[PBE] La-Ir-Al compound LaIr2Al2 (space group P4/nmm, #129): volume = 19 A^3/atom
[r2SCAN] LaTbNi2Si4 (space group Amm2): volume = 17 A^3/atom
[r²SCAN+rVV10] BiBrCdO2 (space group P21/m, #11): volume = 20 A^3/atom
[PBE] L10 FeNi: volume = 11 A^3/atom; vs experiment: volume 11.49 Å³/atom (diffraction)
[r2SCAN] Ba2Cu2O3 (space group C2/m): volume = 21 A^3/atom
[PBE] lanthanum beryllium silicide (LaBe2Si2) (space group I4/mmm, #139): volume = 16 A^3/atom
[r²SCAN+rVV10] AgBr6Cs2Sb double perovskite: volume = 34 A^3/atom
[rev-vdW-DF2] GeS2Sn (space group Cmc21, #36): volume = 23 A^3/atom
[r2SCAN] strontium calcium oxide (SrCa4O5) (space group R-3m, #166): volume = 14 A^3/atom
[r2SCAN] CsCl-type BiTh: volume = 31 A^3/atom
[r2SCAN] gold lead phosphide (Au2PbP2) (space group Cmcm, #63): volume = 21 A^3/atom; vs experiment: volume 20.64 Å³/atom (diffraction)
[r²SCAN+rVV10] beta-HfIN: volume = 21 A^3/atom
[r2SCAN] CoP2 (space group Pnnm): volume = 13 A^3/atom
[r2SCAN] La-Ni compound LaNi3 (space group R-3m, #166): volume = 15 A^3/atom; vs experiment: volume 15.56 Å³/atom (diffraction)
[r2SCAN] yttrium zirconium carbide (Y2Zr3C4) (space group R-3m, #166): volume = 16 A^3/atom
[r²SCAN+rVV10] F5OTaTl2 (space group Cm, #8): volume = 16 A^3/atom
[r2SCAN] cesium zinc hydride (Cs3ZnH5) (space group I4/mcm, #140): volume = 23 A^3/atom
[r2SCAN] BiO4P (space group I41/a, #88): volume = 12 A^3/atom; vs experiment: BiO4P (P21/m): volume 13.44 Å³/atom (diffraction)
[r²SCAN+rVV10] rhombohedral O8P2Pb3: volume = 13 A^3/atom; vs experiment: O8P2Pb3 (C2/c): volume 15.05 Å³/atom (diffraction)
[r²SCAN+rVV10] Ga4As2Se3 (space group Imm2): volume = 24 A^3/atom
[HSE06] CCaN2 (space group R-3m, #166): volume = 15 A^3/atom; vs experiment: volume 14.54 Å³/atom (diffraction)
[r2SCAN] I4N3PSr8 (space group R-3m, #166): volume = 29 A^3/atom
[r2SCAN] CCa3N2S2 (space group P63/mmc, #194): volume = 19 A^3/atom
[r²SCAN+rVV10] Ga2PSb (space group I-42d, #122): volume = 24 A^3/atom
[r2SCAN] calcium germanide (Ca2Ge) (space group Pnma, #62): volume = 28 A^3/atom; vs experiment: Ca2Ge (P63mc): volume 31.39 Å³/atom (diffraction)
[r2SCAN] cerium iron cobalt germanide (CeFeCoGe2) (space group I-4m2, #119): volume = 17 A^3/atom
[r²SCAN+U] zinc chromium oxide (ZnCrO4) (space group I-4, #82): volume = 19 A^3/atom
[r2SCAN] α-B (space group R-3m): volume = 7 A^3/atom; vs experiment: volume 7.32 Å³/atom (diffraction)
[HSE06] cesium hafnium oxide (Cs2HfO3) (space group Cmcm, #63): volume = 22 A^3/atom
[r2SCAN] cesium lithium lead chloride (CsLi4Pb2Cl13) (space group P-1, #2): volume = 26 A^3/atom
[r2SCAN] scheelite-type AsBiO4: volume = 13 A^3/atom; vs experiment: volume 12.58 Å³/atom (diffraction)
[r²SCAN+rVV10] TlBi2O4Cl (space group P4/mmm): volume = 16 A^3/atom